According to r2SCAN, ScPd2CuAu6 [Cmmm, no. 65] has a magnetic moment of 0.0 Bohr magnetons per atom.

At the r2SCAN level, Sm2VRh3Si4 [C222, no. 21] (remark: 4f moments left out) shows a magnetic moment of 0.0 Bohr magnetons per atom.

According to r2SCAN, La3GeN [P4/mmm, no. 123] has a magnetic moment of 0.3 Bohr magnetons per atom.

According to r2SCAN+rVV10, SrCa2Br6 [R-3] has a magnetic moment of 0.0 Bohr magnetons per atom.

According to r2SCAN, Zn2GaGe2As5 [C2, no. 5] has a magnetic moment of 0.0 Bohr magnetons per atom.

According to PBE, Li4OBr2 [I4/mmm, no. 139] has a magnetic moment of 0.0 Bohr magnetons per atom.

At the HSE06 level, BeB2O4 [Cc, no. 9] shows a magnetic moment of 0.0 Bohr magnetons per atom.

According to r2SCAN, BaPb(CN2)2 [R-3m, no. 166] has a magnetic moment of 0.0 Bohr magnetons per atom.

According to r2SCAN+U, SrCoO3 [Cmcm] has a magnetic moment of 0.0 Bohr magnetons per atom. Experimentally, SrCoO3 (Pm-3m) has a net moment of 0.5 μB/atom (on a bulk sample).

At the r2SCAN level, Gd2Co3Ga [R-3m, no. 166] shows a magnetic moment of 2.3 Bohr magnetons per atom.

At the r2SCAN+rVV10 level, Ge3As4Te2 [P-3m1] shows a magnetic moment of 0.0 Bohr magnetons per atom.

According to r2SCAN, BaTiWO6 [P312, no. 149] has a magnetic moment of 0.0 Bohr magnetons per atom.

At the r2SCAN level, hexagonal GdCl3 shows a magnetic moment of 1.8 Bohr magnetons per atom. Experiment gives GdCl3 (P63/m) a saturation moment per atom of 1.75 μB.

According to r2SCAN+U, Ni4UO8 [C2/m] has a magnetic moment of 0.2 Bohr magnetons per atom.

According to r2SCAN+rVV10, NiSiS [Pca21, no. 29] has a magnetic moment of 0.0 Bohr magnetons per atom.

According to HSE06, Lu11Ag9F42 [P-6, no. 174] has a magnetic moment of 0.0 Bohr magnetons per atom.

At the PBE level, RbTaF6 [R-3m, no. 166] shows a magnetic moment of 0.0 Bohr magnetons per atom.

At the r2SCAN+U level, RbMnClF3 [P-62m, no. 189] shows a magnetic moment of 0.0 Bohr magnetons per atom.

According to r2SCAN, BeAl2O4 [I-42d, no. 122] has a magnetic moment of 0.0 Bohr magnetons per atom.

According to PBE, Ni2MoGa [I4/mmm, no. 139] has a magnetic moment of 0.0 Bohr magnetons per atom.

At the PBE level, CsGeF5 [R-3c, no. 167] shows a magnetic moment of 0.0 Bohr magnetons per atom.

According to HSEsol, KLiGeF6 [P63mc, no. 186] has a magnetic moment of 0.0 Bohr magnetons per atom.

At the r2SCAN+rVV10 level, Mg2In2S5 [P-3m1, no. 164] shows a magnetic moment of 0.0 Bohr magnetons per atom.

According to r2SCAN+D4, Cl2O3 [P21, no. 4] has a magnetic moment of 0.0 Bohr magnetons per atom.

At the vdW-DF-cx level, Tl3SeF [R-3, no. 148] shows a magnetic moment of 0.0 Bohr magnetons per atom.

According to r2SCAN, KBaTaS4 [I-4] has a magnetic moment of 0.0 Bohr magnetons per atom.

According to r2SCAN, CuNbO3 [C2/m, no. 12] has a magnetic moment of 0.0 Bohr magnetons per atom.

According to vdW-DF-cx, TiAs2Se5 [C2, no. 5] has a magnetic moment of 0.0 Bohr magnetons per atom.

According to r2SCAN+U, CoFe4AlO8 [C2/m] has a magnetic moment of 0.3 Bohr magnetons per atom.

At the r2SCAN+rVV10 level, HoIBr2 [C2/m, no. 12] (remark: 4f moments left out) shows a magnetic moment of 0.0 Bohr magnetons per atom.

According to PBE, HoRhGa2 [Cmcm, no. 63] (remark: 4f moments left out) has a magnetic moment of 0.0 Bohr magnetons per atom.

According to r2SCAN, Na2Pd2O3 [P21/m, no. 11] has a magnetic moment of 0.0 Bohr magnetons per atom.